compound  symmetry  case  method  remark  cell volume per atom [A^3/atom]  observed
CuBSeS  P-4, tetragonal  2/2 superlattice  SevenNet-0+D3(BJ) (machine-learned potential)  -  15.1  -
TlAgS  P4/nmm, tetragonal  -  DFT-PBEsol  -  22.5  -
Rb2InGaAs2H2  P3m1, trigonal  1/1 superlattice  DFT-HSE06  -  25.0  -
LiNbFeSn  F-43m, cubic  -  DFT-PBEsol  -  14.1  -
Ta2Mo2CoIrRh2  Pmmm, orthorhombic  2/2 superlattice  DFT-r2SCAN  -  14.7  -
AgF2  Immm, orthorhombic  -  r²SCAN+D3(BJ)  -  13.7  AgF2 (Pbca): volume = 13.59 Å³/atom (diffraction)
MnNiAl2  P4/mmm, tetragonal  -  LAK  doubtful  13.3  -
Ca6S5  C2/m, monoclinic  -  PET-OMAD-S (machine-learned potential)  -  23.9  -
Y5C  R-3m, rhombohedral  -  SevenNet-0 (machine-learned potential)  -  27.8  -
rock-salt KBr  Fm-3m  -  PET-OMat-S (machine-learned potential)  -  37.8  volume = 35.69 Å³/atom (diffraction)
NaLiSc2S4  P3m1, trigonal  1/1 superlattice  DFT-PBEsol  -  18.8  -
PtAu3  R-3m, rhombohedral  -  PET-OMAD-S (machine-learned potential)  -  16.4  -
YBiIn2O6  P-6m2, hexagonal  2/2 superlattice  DFT-PBEsol  -  14.6  -
TiNbAl2  P4/mmm, tetragonal  3/3 superlattice  DFT-HSE06  -  16.3  -
Ba2SrMgSe4  P2/m  -  DFT-HSE06  -  30.8  -
CaGeN  P4/nmm, tetragonal  -  vdW-DF3-opt1  -  15.6  -